Calculated properties

According to PET-OMAD-S (machine-learned potential), orthorhombic Ag5CuSn2 (Pmm2) (remark: without LO-TO splitting) has a highest Γ-point phonon frequency of 167 1/cm.
According to PET-OMat-S+D3(BJ) (machine-learned potential), rhombohedral I2Mg (R-3m) ((0001) biaxial strain, ε_∥ = +3%, ε_⊥ = 0) has a lowest zone-center optical phonon frequency (negative if imaginary) of 60.76 1/cm.
According to r2SCAN, BaSrRu2O6 (Fm-3m) has a net magnetization of 0.4 Bohr magnetons per atom.
According to PBE, orthorhombic ordered NiGe0.5Si0.5 (Pmc2_1) (+2.4% (001) biaxial strain) has a DOS within ~0.2 eV of E_F of 0.317 states/eV per atom.
At the PBEsol level, sulvanite-type Cu3Se4Ta (P-43m) (under uniaxial strain of +2.4% in the [111] direction, other dimensions fixed) shows a harmonic mean of the directional hole effective masses of 0.620 m_e, a strain energy E_s of 2.533 meV per atom and a σ (uniaxial, tension positive) of 1.512 GPa.
At the PET-OMat-S (machine-learned potential) level, orthorhombic B4N3P (Amm2) shows a V/N of 7 A^3/atom.
According to rigid-ion Morse (force field), trigonal ordered Mg0.5Zn0.5O (P3m1) (P3m1-ordered, unlike-pair fraction 33%) has a total energy minus that of the P3m1 configuration in which 17% of pairs are unlike of -0.125 meV per atom.
At the LDA level, orthorhombic O2Sn (C222_1) shows a computed direct gap E_g,dir of 2.229 eV. Experiment gives O2Sn (rutile, P42/mnm) a band gap of 3.6 eV (single crystal).
At the PET-OMat-S (machine-learned potential) level, tetragonal CrMoN5Ti3 (I4mm) (remark: not the ground state) shows a V/N of 10 A^3/atom.
At the PBE level, rock-salt CTa (Fm-3m) (-0.8% (001) biaxial strain) shows a density of 14.44 g/cm3, a mean nearest-neighbor separation of 2.221 Å, a shortest C–X distance (X in the first shell) of 2.221 Å, a d_max from C to its first coordination shell of 2.248 Å and an out-of-plane strain ε_⊥ for the (001) orientation of 0.366 %. Measurements on unstrained CTa (cubic, Fm-3m) find a density of 14.5 g/cm³ (293 K).
At the PBE level, tetragonal perovskite HfO3Sr (+4.5% (001) biaxial strain) shows an a of 6.039 Å, a unit-cell parameter c of 8.166 Å, a density of 7.006 g/cm3, a mean nearest-neighbor separation of 2.226 Å, a shortest O–X distance (X in the first shell) of 2.042 Å and a d_max from O to its first coordination shell of 2.160 Å. Measurements on unstrained HfO3Sr (perovskite) find a density of 7.74 g/cm³ (from unit-cell volume).
At the PBEsol level, M'-YTaO4 (P2/c) (+1.5% biaxial strain in the (100) plane) (remark: doubtful) shows an average electron effective mass of 1.78 m_e.
According to PBEsol, orthorhombic CaIrO3 (Cmcm) (+0.8% (001) biaxial strain) has an a of 3.202 Å, a cell parameter along the b axis of 9.757 Å, a unit-cell parameter c of 7.223 Å, a density of 8.251 g/cm3, a mean nearest-neighbor separation of 2.067 Å and a shortest O–X distance (X in the first shell) of 1.965 Å. As measured, CaIrO3 (Cmcm) has a = 3.136, b = 9.882, c = 7.299 Å (205 K, diffraction, on the paper's own axes).
At the MACE-MPA-0 (machine-learned potential) level, monoclinic CoCuHf4 (C2/m) shows a G_H of 52.54 GPa, a VRH Young's modulus of 137.3 GPa, a Hill-averaged Poisson ratio of 0.307, a longitudinal wave speed c_L in a polycrystal of 3.858 km s⁻¹, a transverse sound velocity v_t of the polycrystalline aggregate of 2.037 km s⁻¹ and a θ_D from elastic constants of 257.4 K.
According to PBE+D3(BJ), rock-salt ZnO (Fm-3m) has a G_H of 68.08 GPa, a VRH Young's modulus of 180.9 GPa, an energy difference ΔE with respect to the zincblende phase of 96.31 meV per atom, a transverse sound velocity v_t of the polycrystalline aggregate of 3.167 km s⁻¹ and a θ_D from elastic constants of 491.4 K. As measured, ZnO (P63mc) has a shear modulus of 44.2 GPa, a transverse speed of sound of 2.84 km/s (Voigt-Reuss-Hill average of measured elastic constants) and a Debye temperature of 415 K. As measured, ZnO (hexagonal, P63mc) has a Young's modulus of 122 GPa (polycrystal, 293 K).
At the LDA level, cubic C4SiTi3 (P-43m) shows an a of 4.575 Å, a density of 3.811 g/cm3 and a mean nearest-neighbor separation of 1.941 Å.
According to PBEsol, orthorhombic AlCuNb2 (Pmmm) has an incompressibility of 166 GPa.
According to r2SCAN, orthorhombic CuO4ScSi (I2_12_12_1) (P = 3 GPa) has a V/N of 11 A^3/atom.
According to LDA, hexagonal Bi2Br2NbSb (P-6m2) has a V/N of 25 A^3/atom.
According to MACE-MPA-0 (machine-learned potential), hexagonal AlC4SiW6 (P-6m2) (+1% [1-100] uniaxial strain) has a V/N of 12 A^3/atom.
At the LDA level, trigonal Mg2O3Zn (P-3m1) (+2.4% (0001) biaxial strain) shows an out-of-plane strain ε_⊥ for the (0001) orientation of -1.352 %.
According to PBEsol, cubic CSc3Tl (Pm-3m) has a V/N of 18 A^3/atom.
According to MACE-MPA-0 (machine-learned potential), tetragonal Ag2CaGeO4 (I-42m) (under uniaxial strain of +2.4% in the [100] direction, other dimensions fixed) has a strain energy E_s of 2.616 meV per atom and a σ (uniaxial, tension positive) of 2.164 GPa.
At the GFN1-xTB (tight binding) level, trigonal CGeSi2 (P3m1) (P = 12 GPa) shows a V/N of 15 A^3/atom.